Simulation summary

CuAu-I ordered In0.5Ga0.5As [P-4m2] was studied in GGA-PBEsol (remark: doubtful: the k-mesh, or the interpolation on it, may be too coarse), where its vL (polycrystal) equals 4.403 km/s, its shear sound speed (polycrystalline) equals 2.345 km/s and its θD from the mean sound velocity equals 265.4 K.
Within MS2, a two-dimensional (2D) nanosheet of chromium silicon tritelluride is found to have a CBM depth below vacuum of 4.49 eV.
monoclinic sodium ferrite [C2/m] (+0.75% biaxial strain in the (001) plane) was studied in PET-OMat-S (machine-learned potential), where its volume per atom equals 11.1 Å3/atom. In the lab, unstrained NaFeO2 (Pna21) shows a volume of 13.60 Å³/atom (diffraction).
BaNiInF7 [C2/c] was studied in PBE+U, where its ΔHf equals -3.08 eV atom⁻¹.
monoclinic ordered Ge0.8125Si0.1875 [Cm] (-1.5% uniaxial strain along [010], other dimensions held) was studied in GGA-PBE, where its elastic strain energy equals 2.372 meV/atom and its stress along the uniaxial loading direction (positive for tension) equals -2.160 GPa.
orthorhombic AgMnVO5 [Pmn2_1] was studied in r²SCAN, where its theoretical band gap on the k-point mesh, which may exceed the true gap (0 if below 0.1 eV) equals 0.17 eV.
Within GGA-PBE, hexagonal Ta3GeS4O [P-6m2] is found to have a volume per atom of 19.4 Å3/atom.
trigonal Ru5Rh [P-3m1] (+2.4% biaxial strain in the (0001) plane) was studied in GGA-PBE, where its a-axis lattice constant equals 2.788 Å, its c-axis length equals 25.44 Å, its ρ_calc equals 11.79 g/cc, its ⟨dNN⟩ equals 2.648 Å, its shortest Rh–neighbor distance in the first coordination shell equals 2.690 Å and its distance from Rh to its farthest first-shell neighbor equals 2.788 Å.
orthorhombic In2GaSb3 [Cmc2_1] was studied in PET-OMat-S+D3(BJ) (machine-learned potential), where its isotropic shear modulus μ (Hill approximation) equals 21.75 GPa and its Young's modulus (Voigt–Reuss–Hill average) equals 56.06 GPa.
Within AM05, trigonal Ag2ZnSiH8 [P3m1] (remark: doubtful: it includes the strain energy of another functional's geometry) is found to have a ΔHf of 0.40 eV atom⁻¹.
hexagonal ScB3N4 [P-6m2] was studied in rev-vdW-DF2, where its ρ_calc equals 2.571 g/cc, its ⟨dNN⟩ equals 1.657 Å, its a-axis lattice constant equals 2.869 Å, its c-axis length equals 12.08 Å and its Sc-site bond length averaged over the 3 nearest neighbours equals 1.657 Å.
Within revPBE, hexagonal tungstic oxide [P6/mmm] (remark: doubtful: it includes the strain energy of another functional's geometry) is found to have a ΔHf of -1.97 eV atom⁻¹. As measured, WO3 (P21/c) has a formation enthalpy of -201.45 kcal/mol (298 K, yellow form).